Calculated properties

1. FrRbSe3S (Cm): HSE06 calculated band gap E_g 0.00 eV
2. Ag2SnSTe2 (Cmc21): optPBE-vdW volume 31.4 Å³ per atom
3. lanthanum dicarbide (LaC2) (Fmmm): MACE-MPA-0 (machine-learned potential) volume 17.2 Å³ per atom [observed: LaC2 (I4/mmm): volume = 16.95 Å³/atom (diffraction)]
4. Co2CrTe4 (P-42m): HISS (remark: not the ground state) highest spin magnetic moment among all atomic sites 2.916 Bohr magnetons
5. Ti2Nb2SeS (Imma), +2.25% shear strain between [010] and [001]: HSE06+D3(BJ) density of states within about 0.4 eV of the Fermi energy 0.430 states/eV per atom, strain energy E_s 1.476 meV/atom, σ_shear 1.311 GPa
6. LaPdGaAl2 (Imm2): HSE06 density of states within about 0.2 eV of the Fermi energy 0.355 states/eV per atom
7. YTiNO2 (I212121): r²SCAN calculated band gap E_g 1.74 eV
8. Mg4ZnAl (I422): PBEsol density of states within about 0.2 eV of the Fermi energy 0.395 states/eV per atom, orientationally averaged unscreened plasma frequency 6.732 eV, Drude ħω_p (ab-plane component) 6.488 eV, bare c-axis plasma frequency ω_p,c 7.195 eV, orientationally averaged ρλ figure of merit 11.03 10⁻¹⁶ Ω m², (ρλ)_ab 11.66 10⁻¹⁶ Ω m²
9. B1 barium telluride, +1.5% (001) biaxial strain: PET-MAD-S 1.6+D3(BJ) (machine-learned potential) strain energy E_s 4.968 meV/atom, mean in-plane stress σ_∥ (positive = tensile) 1.156 GPa
10. LaPd4Zn (F-43m): optB88-vdW volume 18.8 Å³ per atom
11. MgRh3B (Amm2): MACE-MPA-0 (machine-learned potential) incompressibility 172 GPa
12. Ga3NP2 (Imm2): PET-OMAD-S (machine-learned potential) volume 16.7 Å³ per atom
13. Zr2InB2 (Cmmm): PET-MAD-S 1.6 (machine-learned potential) (remark: doubtful: it relaxed to a cell whose proportions differ from the given one's by over 8%) formation energy per atom -0.75 eV atom⁻¹
14. ScAlCl6 (C2): rVV10 (remark: doubtful) CBM effective mass 2.62 m_e
15. SrZn2 (P6/mmm): HSE06 formation energy per atom -0.20 eV atom⁻¹
16. YInOSe2 (P4/nmm): PBEsol volume 20.7 Å³ per atom